cubic Heusler GaMn3 / r²SCAN-L (remark: not the ground state) / atomic volume 12.7 A^3/atom
TaGaO4 (space group I4_1md) / PBEsol / atomic volume 10.9 A^3/atom
CdCu2GeS2Te2 (space group Fmm2) / PET-OMat-S (machine-learned potential) / atomic volume 24.6 A^3/atom
Mo5Sc (space group C2/m), under biaxial strain of -0.75% in the (001) plane / HSE06 / atomic volume 15.9 A^3/atom
WO3 (space group P-42_1m) / PET-OMat-S (machine-learned potential) (remark: doubtful) / atomic volume 14.4 A^3/atom; vs expt.: WO3 (P21/c): volume = 13.22 Å³/atom (diffraction)
Sc2AsPSe8 (space group C2) / HSE06+D3(BJ) / atomic volume 24.1 A^3/atom
B7P2Bi3Sb2 (space group R3m), at 5 gigapascals / PBEsol / atomic volume 16.2 A^3/atom
SnZrO4 (space group I-4m2) / PET-OMAD-S (machine-learned potential) / atomic volume 14.1 A^3/atom